DFT results

demicheleite-(Cl) (BiSCl) (space group Pnma) (temperature: 300, bands: hse06, carriers: electrons, doping: 19) was studied in derived from HSE06 and from r2SCAN's bands fitted to HSE06's (with spin-orbit coupling), where its calculated E$_g$^SOC equals 1.91 eV. Measurements on it find a band gap of 1.89 eV (SbSI type).

PbSnS$_3$ (space group Pnma) (temperature: 300) was studied in PET-MAD, anharmonic (SCPH), on a structure that the potential relaxed and DFT didn't, where its static frequency of the softest supercell mode at 300 K from SCPH with an MLIP equals 18 cm⁻¹, its lowest static phonon frequency among unit-cell-doubling modes at 300 K from SCPH using a machine-learning interatomic potential equals 18 cm⁻¹, its anharmonicity score σ^A with quantum zero-point fluctuations at 300 K from SCPH using an MLIP equals 0.25, its vibrational contribution to the free energy at 300 K by SCPH with a machine-learned force field (MLFF) equals -27.2 meV atom⁻¹ and its onset temperature of phonon stability (SCPH, ML potential) equals 0.0 K.

Within DFT (r2SCAN), LiCaCd (space group Imm2) is found to have a mean atomic volume of 25.8 Å³/atom.

Within r2SCAN+rVV10 with independent particles and HSE06's gap, at long wavelengths, PtSc6Cl10 (space group P-1) is found to have a long-wavelength birefringence in the independent-particle approximation of 0.145 and an index of refraction n(λ → ∞) at the independent-particle level of 2.67.

ordered Sn$_{0.5}$Ge$_{0.5}$I$_2$ (space group P2$_1$) (temperature: 300, doping: 20) was studied in r2SCAN's bands with HSE06+D3's correction to the gap (with spin-orbit coupling), where its calculated bandgap including spin-orbit coupling (negative if the bands overlap) equals 1.53 eV.

Within DD-RSH-CAM with spin-orbit coupling, Zn$_2$P$_2$Se$_6$ (space group C2/m) is found to have a calculated E$_g$^dir − E$_g$ (DD-RSH-CAM) of 0.27 eV.

Within DFT (PBEsol), KCu$_4$As$_2$ (space group R-3m) is found to have a current spin polarisation (positive for majority spin) of 0.0 % and a ħω_p,max − ħω_p,min of 4.43 eV.

Within r2SCAN+rVV10, Ge$_6$SiAs$_4$ (space group Cm) is found to have a net spin moment of 0.00 Bohr magnetons per atom.

Nb$_8$C$_7$ (space group P4$_3$32) was studied in DFT (r2SCAN), where its mass per unit volume equals 7.60 g/cc, its energy relative to the most stable decomposition products equals -6 meV atom⁻¹, its atomisation energy per atom equals 7.67 eV/atom and its total density of states (TDOS) at E$_F$ equals 0.29 per eV per atom.

KPbCl$_3$ (space group R-3) was studied in r2SCAN+rVV10, where its mean atomic volume equals 33.0 Å³/atom.

Within DFT (r2SCAN), Ni7Ga9 (space group P-3m1) is found to have a mean atomic volume of 13.0 Å³/atom.

GaRhO3 (space group C2/m) was studied in DFT (r2SCAN), where its r2SCAN high-frequency relative permittivity equals 5.98.

Within r2SCAN+D4, BiCl (space group C2/m) is found to have a net spin moment of 0.00 Bohr magnetons per atom.

Within r2SCAN+rVV10, Mg2NiSn (space group Fm-3m) is found to have a mass per unit volume of 5.30 g/cc, an atomisation energy per atom of 2.99 eV/atom and a total density of states (TDOS) at E$_F$ of 0.408 per eV per atom.

SrGa$_2$O$_4$ (space group R-3m) was studied in hybrid DFT (HSE06), where its E$_{form}$ equals -2.12 eV/atom.

Ba2CaGa (space group Cmmm) was studied in DFT (r2SCAN), where its E$_{form}$ equals -0.18 eV/atom.

Within DFT (r2SCAN), CoP$_2$ (space group Pa-3) is found to have a net spin moment of 0.00 Bohr magnetons per atom.

Li$_2$NiSi (space group F-43m) was studied in DFT (r2SCAN), where its volume-normalized absorption cross-section of a small spherical particle in water, averaged over λ = 700–1350 nm equals 4.8 μm² per μm³ and its volume-normalized absorption cross-section of a small spherical particle in water, averaged over λ = 400–700 nm equals 38.3 μm² per μm³.

CdI2-type MgI$_2$ was studied in r2SCAN+rVV10, where its E$_{form}$ equals -1.22 eV/atom. In experiments on MgI2 (P-3m1), the formation enthalpy is -364.1 kJ/mol (quoted from a thermochemical compilation).

Within DFT (r2SCAN), Sc(IO3)(SeO3) (space group P3) is found to have a mean atomic volume of 15.5 Å³/atom.

Within DFT (r2SCAN), Li2MgPb (space group F-43m) is found to have a maximum zone-center phonon frequency without the nonanalytic correction of 286 cm⁻¹, a wavenumber of the softest optical phonon of 154 cm⁻¹ and an rms vibrational wavenumber of 203 cm⁻¹.

CaBiBr$_2$ (space group R-3m) was studied in HSE06 with spin-orbit coupling, where its bandgap calculated using HSE06 with SOC equals 0.61 eV and its topological energy gap from the HSE06 hybrid functional equals 0.61 eV.

Within r2SCAN+rVV10, SrZnGe (space group P6$_3$/mmc) is found to have a mean atomic volume of 24.1 Å³/atom.

CuAuI2 (space group Pccm) was studied in DFT (r2SCAN), where its highest hole effective mass in any crystal direction equals 2.01 m_0, its separation ΔE between the top valence band and the next lower band at the hole band edge equals 0.25 eV, its minimum CB to CB+1 separation ΔE$_{min}$ around the CBM equals 0.46 eV, its minimum VB1–VB2 splitting over states near the VBM equals 0.20 eV and its average intralayer effective mass of electrons at the r²SCAN level equals 0.24 m_0.

Within hybrid DFT (HSE06), Li$_2$SO$_4$·H$_2$O (space group P2$_1$) is found to have a calculated minimum direct band gap of 7.70 eV.

ScInOCl2 (space group Cmcm) was studied in r2SCAN+rVV10 with independent particles and HSE06's gap, at long wavelengths, where its long-wavelength birefringence in the independent-particle approximation equals 0.073 and its index of refraction n(λ → ∞) at the independent-particle level equals 2.10.

Rb$_2$HgCl$_4$ (space group P4/mmm) was studied in r2SCAN+rVV10 with independent particles and HSE06's gap, where its electronic contribution to the relative permittivity at the independent-particle level equals 2.84, its ν$_d$ equals 27.5, its polarization-dependent absorption edge shift equals 0.24 eV, its theoretical maximum solar cell efficiency for a film 500 nm thick equals 0.1 % and its abs. coeff. (589 nm) equals 0.00 per μm.

Within DFT (r2SCAN), MgPdAl (space group Pnma) is found to have a solar-weighted absorptance of a planar surface of 27 %, a Q$_{LSP}$ (−ε′/ε″) at 633 nm of 1.08, a reflectance R at λ = 633 nm of 74 % and a visible light transmittance of a film 10 nm thick of 32 %.

Within hybrid DFT (HSE06), Cs$_3$Ge$_2$Br$_9$ (space group P3m1) is found to have a calculated VBM–CBM gap of 1.18 eV.

Ba$_2$AgCuO$_4$ (space group I4/mmm) was studied in DFT (r2SCAN), where its mass per unit volume equals 6.63 g/cc, its atomisation energy per atom equals 4.51 eV/atom and its total density of states (TDOS) at E$_F$ equals 0.172 per eV per atom.

Within DFT (r2SCAN), purple gold (AuAl$_2$) is found to have a r2SCAN square-wire resistivity ρ (w = 8 nm, T = 300 K) of 16.3 micro-ohm cm.

Ca$_3$Cd$_4$ (space group I4/mmm) was studied in DFT (PBE), where its net spin moment equals 0.00 Bohr magnetons per atom.